First-principles data

Compound  Space group  System  Theory  Remark  Result  experimental value
VNi5  C2/m  -  HSE06 hybrid DFT  -  average DOS within approximately ±0.2 eV of the Fermi level 0.512 states/eV per atom; G_VRH 88.85 GPa; E_Hill 235.9 GPa; Poisson's ratio (Voigt–Reuss–Hill average) 0.328; longitudinal wave velocity of the polycrystalline aggregate 6.226 km s⁻¹; transverse acoustic velocity v_T in polycrystalline form 3.152 km s⁻¹  -
Mg2AuSn  P4/mmm  -  DFT (PBEsol)  -  K_0 62 GPa  -
SrMg3SnN4  Cm, No. 8  ε_biax = +2.25% in the (001) plane, all other strains zero  r²SCAN+rVV10  -  strain energy E_s 10.54 meV per atom; mean in-plane stress (negative in compression) 5.071 GPa  -
Sr2AlVO6  Fm-3m  -  DFT (PBEsol)  doubtful  orientation-averaged phonon thermal conductivity at 300 K 8.143 W/m·K; direction-averaged lattice contribution to the thermal conductivity at 300 K with every element isotopically pure 8.157 W/m·K  -
Tl2In2Br5Cl  P1  -  HSE06 hybrid DFT  -  theoretical band-gap energy 1.90 eV  -
BaCa3Zn2  P4mm, No. 99  -  DFT (PBEsol)  -  E_f -0.13 eV/atom  -
Ta3Pd2  I4/mmm, No. 139  -  HSE06 hybrid DFT  without LO-TO splitting  ω_max(Γ) 195 cm⁻¹  -
NbIrSn  F-43m, No. 216  -  DFT (PBEsol)  doubtful  one-third of the trace of the high-frequency dielectric tensor 22.20; long-wavelength refractive index n_∞ averaged over polarisation directions 4.712  -
In2Bi2Se5  P-3m1  -3% biaxial strain in the (0001) plane  r²SCAN+D3(BJ)  -  cell length a 4.038 Å; lattice parameter c 16.83 Å; mass density 7.282 g cm⁻³; avg. NN distance r_NN 2.852 Å; shortest Bi–X distance (X in the first shell) 2.824 Å; distance from Bi to its farthest first-shell neighbor 3.093 Å  -
MnRh2  C2/m  -  SevenNet-0 (machine-learned potential)  not the ground state  G_VRH 43.63 GPa; E_Hill 120.8 GPa; Poisson's ratio (Voigt–Reuss–Hill average) 0.384; longitudinal wave velocity of the polycrystalline aggregate 4.713 km s⁻¹; transverse acoustic velocity v_T in polycrystalline form 2.043 km s⁻¹; elastic Debye temperature θ_D 286.4 K  -
SnSi4Ge2C3  Cm, No. 8  -  r2SCAN meta-GGA  -  average DOS within approximately ±0.4 eV of the Fermi level 0.072 states/eV per atom; highest Gamma-point phonon wavenumber of the calculated cell 750.2 cm⁻¹; alloy formation enthalpy from the Imm2 parent compounds SnSi4Ge5 and SnSi4C5 310.3 meV per atom  -
SbN9  R-3, No. 148  at 6 GPa  G0W0+BSE  -  index of refraction at 589 nm (excitons included) 2.298  -
GeSi5  P3m1  at 0.5 GPa  M11  -  theoretical min. direct gap 6.229 eV  -
Y2Cu3Zn  Cm, No. 8  -  DFT (PBEsol)  -  bulk resistivity at room temperature 35.7 μΩ-cm  -
SrAg2Se2  R-3m, No. 166  -  N12  -  wavenumber of the lowest-lying optical phonon at the Brillouin zone centre (negative if imaginary) 53.44 cm⁻¹  -
Al3PAsSb  Cm  -  DFT-LDA  doubtful  hole effective mass (harmonic mean over directions) 0.412 m_0  -
cristobalite-type PNO  I2_12_12_1, No. 24  uniaxial [100] strain of -1.6%  r²SCAN+D4  -  strain energy E_s 0.996 meV per atom; uniaxial stress σ (positive in tension) -1.650 GPa  -
Mn2NiAl3  P4/mmm, No. 123  -  DFT-LDA  doubtful: it includes the strain energy of another functional's geometry  E_f -0.35 eV/atom  -
Pb4Cd2S3Se3  C2/m, No. 12  uniaxial [010] strain of +2.25%  mTASK  -  theoretical min. direct gap 1.440 eV  -
wurtzite beryllium telluride  -  at 2 GPa  GFN1-xTB (tight binding)  without LO-TO splitting  ω_max(Γ) 672 cm⁻¹  BeTe (F-43m): highest zone-centre phonon 461 cm⁻¹ (film, Raman scattering)
MnPd2  C2/m  -  PBEsol+DMFT  not the ground state  maximum PM-phase persistent d-shell moment 4.090 Bohr magnetons; largest instantaneous d-shell moment m_inst 4.167 Bohr magnetons  -
MgHg4STe4  I-4m2, No. 119  (001) plane strained biaxially by +1.5%  r²SCAN+D4  -  theoretical min. direct gap 0.156 eV  -
LiIBr2  P6_3/mmc, No. 194  -  r2SCAN meta-GGA  -  mass density 3.866 g cm⁻³; avg. NN distance r_NN 2.742 Å; cell length a 4.224 Å; lattice parameter c 16.32 Å; average distance from the Li site to its 6 nearest neighbors 2.790 Å  -
Al8In  I4/mmm, No. 139  -  DFT (PBEsol)  -  K_0 75 GPa  -